DFT results

Ba10InAl10Pb (space group Pmm2) by MACE-MPA-0 (machine-learned potential) → formation energy -0.31 eV atom⁻¹
sodium lithium selenide (Na5LiSe6) (space group No. 189), at 3 GPa by DFT-LDA → V/N 21.5 Å³ per atom
wurtzite AlN (space group P63mc), +1% uniaxial strain along [0001] by PET-OMat-S (machine-learned potential) → V/N 10.7 Å³ per atom; vs observed: unstrained AlN (P63mc): volume = 10.43 Å³/atom (diffraction)
barium calcium fluoride (BaCaF4) (space group No. 123), +1% biaxial strain in the (001) plane by DFT (PBE) → electron band mass 0.60 m_0
hafnium cobalt nickel silicide (HfCoNi2Si4) (space group No. 6) by WC → density of states N(E) averaged over approximately EF ± 0.2 eV 0.454 states/eV per atom
GeO (space group No. 129) by HSE06 hybrid DFT → calculated bandgap 1.48 eV
CuBiF4 (space group R-3m), at 7.5 GPa by r2SCAN meta-GGA (remark: doubtful) → directionally averaged hole effective mass (harmonic mean) 5.724 m_0
SnMgO2 (space group P4mm), at 4 GPa by PBE0@PBE → calculated minimum vertical band gap 3.078 eV